Simulation summary

## WB4 (Immm), +1.5% biaxial (001) strain at constant perpendicular cell length
rev-vdW-DF2 results
theoretical band gap: 0.00 eV

## Ti4AlCN4 (R3m)
DFT (PBE) results
energy of formation: -1.38 eV per atom

## Cd3B2Ge3C2 (P-6m2), under 1.5 GPa
DFT (PBEsol) results
density of states within about 0.2 eV of the Fermi level: 0.321 states/eV per atom

## VTaNb2N4 (P3m1), P3m1 ordered phase, 14% dissimilar pairs
LAK results
density of states within about 0.4 eV of the Fermi level: 0.114 states/eV per atom

## ScInGa2O6 (R3)
MACE-MPA-0 (machine-learned potential) results
shear modulus (Hill average): 74.49 GPa
Young's modulus (Hill average): 196.0 GPa
elastic constant C11: 299.3 GPa
elastic constant C12: 145.8 GPa
elastic constant C13: 113.2 GPa
elastic constant C33: 262.1 GPa

## wurtzite MgTe (P63mc), -0.5% biaxial strain in the (0001) plane
DFT (PBE) results
lattice constant a: 4.585 Å
lattice constant c: 7.533 Å
density: 3.679 g/cm³
mean distance to the nearest neighbour: 2.810 Å
shortest distance from Mg to its first shell of neighbours: 2.810 Å
longest distance from Mg to its first shell of neighbours: 2.822 Å
experimental value: unstrained MgTe (wurtzite, P63mc): a = 4.53, c = 7.34 Å; unstrained MgTe (β, wurtzite, P63mc): density = 3.81 g/cm³

## ordered Ta0.5Nb0.5As (Imm2), +0.8% (100) biaxial strain
DFT (PBEsol) results
volume: 17.3 Å³ per atom

## PtTl2 (I4/mcm)
DFT-LDA results
energy of formation: -0.10 eV per atom

## PbCdS2 (I4/mcm)
HSE06 hybrid DFT results
theoretical band gap: 0.50 eV

## NiMn (R-3m)
DFT (PBE) results
remark: doubtful
net moment: 0.53 μB per atom

## SnHfSiO6 (P2), -1% (001) biaxial strain
DFT (PBE) results
energy relative to the unstrained cell: 1.231 meV/atom
mean in-plane stress, positive in tension: -0.843 GPa

## HfZr3O8 (C222), -1.5% biaxial strain in the (100) plane
MACE-MPA-0 (machine-learned potential) results
energy relative to the unstrained cell: 3.739 meV/atom
mean in-plane stress, positive in tension: -2.709 GPa

## ordered Hf0.5Zr0.5O2 (P-4m2), uniaxial [001] strain of +1%
PET-OMAD-S (machine-learned potential) results
energy relative to the unstrained cell: 0.982 meV/atom
uniaxial stress, positive in tension: 2.749 GPa

## Cu2ZnZrS4 (I-42m), uniaxial [001] strain of -2.25%
DFT (PBEsol) results
lattice constant a: 5.481 Å
lattice constant c: 10.26 Å
density: 4.439 g/cm³
mean distance to the nearest neighbour: 2.303 Å
shortest distance from S to its first shell of neighbours: 2.280 Å
longest distance from S to its first shell of neighbours: 2.425 Å

## wurtzite CdTe (P63mc), +3% biaxial strain in the (0001) plane
DFT (PBE) results
lattice constant a: 4.816 Å
lattice constant c: 7.505 Å
density: 5.288 g/cm³
mean distance to the nearest neighbour: 2.879 Å
shortest distance from Cd to its first shell of neighbours: 2.879 Å
longest distance from Cd to its first shell of neighbours: 2.914 Å
experimental value: unstrained CdTe (wurtzite, P63mc): a = 4.58, c = 7.5 Å, density = 5.9 g/cm³ (300 K)

## ScCu2AlO4 (P-3m1)
DFT (PBE) results
bulk modulus: 146 GPa

## CdZn2S2Se (I-4m2), uniaxial [100] strain of +2%
DFT (PBEsol) results
lowest optical phonon at the zone centre (negative if imaginary): 60.54 cm⁻¹

## Re3MoTe8 (P-6m2)
rev-vdW-DF2 results
density of states within about 0.4 eV of the Fermi level: 0.689 states/eV per atom

## Cu3NbS2O2 (Cmm2)
r2SCAN meta-GGA results
hole mass (harmonic mean over directions): 1.129 m_e

## Bi2S3 (R-3m)
rev-vdW-DF2 results
theoretical smallest direct gap: 0.492 eV
experimental value: Bi2S3 (Pnma): smallest direct gap = 1.7 eV (electrodeposited film)

## Al3PAs2 (P3m1)
WC results
hole mass (harmonic mean over directions): 0.267 m_e
shear modulus (Hill average): 41.44 GPa
Young's modulus (Hill average): 105.5 GPa
elastic constant C11: 140.6 GPa
elastic constant C12: 49.90 GPa

## GaAsP2, sheet, +0.75% uniaxial strain along a shortest lattice vector
PET-OMAD-S+D3(BJ) (machine-learned potential) results
energy relative to the unstrained cell: 0.263 meV/atom
uniaxial stress, positive in tension: 0.424 N/m

## SnHfS4, two-dimensional crystal, fixed SnPtS4 cell
DFT (PBEsol) results
electron affinity: 6.17 eV

## hcp Ag
PET-OMat-S (machine-learned potential) results
bulk modulus: 87 GPa
experimental value: Ag (Fm-3m): bulk modulus = 104 GPa (single crystal, 300 K, ultrasonic pulse-echo)